Computed values

According to DFT-r2SCAN, orthorhombic GdFe$_{3}$NiB$_{4}$ in Pmn2$_{1}$ has a formation energy per atom of -0.29 eV/atom.

At the DFT-r2SCAN level, tetragonal NbCo$_{2}$Pt in I4/mmm shows a formation energy per atom of -0.23 eV/atom.

At the DFT-r2SCAN level, monoclinic Mn$_{2}$TiVO$_{6}$ in Pc shows a formation energy per atom of -2.56 eV/atom.

At the DFT-r2SCAN level, rhombohedral Zr$_{2}$Al$_{2}$C$_{3}$ in R$\bar{3}$m shows a formation energy per atom of -0.61 eV/atom.

At the HSE06+D3 level, Ag2HgI4 in I-4 shows a formation energy per atom of -0.32 eV/atom.

At the r2SCAN+rVV10 level, orthorhombic TaNiAl in Cmcm (without spin polarization) shows a formation energy per atom of -0.48 eV/atom.

According to r2SCAN+D4, triclinic Pt$_{2}$C$_{2}$O$_{2}$Cl$_{3}$ in P1 (without spin polarization) has a formation energy per atom of -0.62 eV/atom.

At the r2SCAN+rVV10 level, orthorhombic SnCl$_{2}$ in Pmn2$_{1}$ shows a formation energy per atom of -1.18 eV/atom. In experiments on SnCl2 (Pnma), the formation enthalpy is -325.1 kJ/mol (298 K).

According to r2SCAN+U, tetragonal Rb$_{3}$TiF$_{6}$ in I4/mmm has a formation energy per atom of -3.31 eV/atom.

According to DFT-r2SCAN, tetragonal Sc$_{2}$HfFe$_{6}$ in I4$_{1}$/amd has a formation energy per atom of -0.21 eV/atom.

At the r2SCAN+rVV10 level, tetragonal CsYb$_{2}$I$_{5}$ in I4/mcm shows a formation energy per atom of -1.71 eV/atom.

At the DFT-PBE level, orthorhombic NbNiP$_{2}$ in Pnma shows a formation energy per atom of -0.77 eV/atom.

At the r2SCAN+rVV10 level, monoclinic Pt$_{3}$BrCl$_{5}$ in Cm shows a formation energy per atom of -0.48 eV/atom.

According to r2SCAN+U, monoclinic CoFe$_{3}$Mo$_{4}$O$_{16}$ in Cm has a formation energy per atom of -1.82 eV/atom.

At the r2SCAN+rVV10 level, orthorhombic Cs$_{3}$Lu$_{7}$Se$_{12}$ in Pnnm shows a formation energy per atom of -2.05 eV/atom.

According to DFT-PBE, rhombohedral PtAl$_{2}$O$_{4}$H in R$\bar{3}$m has a formation energy per atom of -2.10 eV/atom.

At the r2SCAN+rVV10 level, NaTh2Te6 in Immm shows a formation energy per atom of -1.22 eV/atom.

At the DFT-PBE level, orthorhombic Rb$_{2}$SnAs$_{2}$ in Ibam shows a formation energy per atom of -0.42 eV/atom.

At the r2SCANh level, monoclinic K$_{3}$Na$_{2}$LiTeO$_{6}$ in Cc shows a formation energy per atom of -1.68 eV/atom.

According to DFT-r2SCAN, hexagonal CaZnGe in P6$_{3}$/mmc has a formation energy per atom of -0.63 eV/atom.

According to DFT-r2SCAN, trigonal LiCaAg$_{2}$P$_{2}$ in P$\bar{3}$m1 has a formation energy per atom of -0.56 eV/atom.

At the rev-vdW-DF2 level, PtGeBr6 in R-3 shows a formation energy per atom of -0.36 eV/atom.

According to r2SCAN+rVV10, trigonal TlC$_{3}$F in P$\bar{3}$m1 has a formation energy per atom of -0.71 eV/atom.

At the r2SCAN+D4 level, triclinic (N$_{2}$S$_{3}$)(HSO$_{4}$) in P$\bar{1}$ shows a formation energy per atom of -0.49 eV/atom.

According to DFT-r2SCAN, tetragonal MnFeNi$_{4}$Ga$_{2}$ in P4/mmm has a formation energy per atom of -0.31 eV/atom.

At the DFT-r2SCAN level, tetragonal Rb$_{2}$UO$_{4}$ in I4/mmm shows a formation energy per atom of -2.84 eV/atom. As measured, it has a formation enthalpy of -1923 kJ/mol (298.15 K, solution calorimetry).

At the r2SCAN+rVV10 level, trigonal LiRhRuI$_{6}$ in P312 (without spin polarization) shows a formation energy per atom of -0.42 eV/atom.

At the DFT-r2SCAN level, hexagonal CaCu$_{5}$ in P6/mmm shows a formation energy per atom of -0.12 eV/atom.

According to r2SCAN+rVV10, AgBe3S4 in No. 115 has a formation energy per atom of -0.87 eV/atom.

At the r2SCAN+U level, CoVO3F in P21/m shows a formation energy per atom of -2.17 eV/atom.

At the r2SCAN+rVV10 level, rhombohedral Tl$_{3}$InCl$_{4}$ in R3m shows a formation energy per atom of -1.14 eV/atom.

At the DFT-r2SCAN level, monoclinic Li$_{2}$Al$_{2}$SeS$_{3}$ in Pc shows a formation energy per atom of -1.42 eV/atom.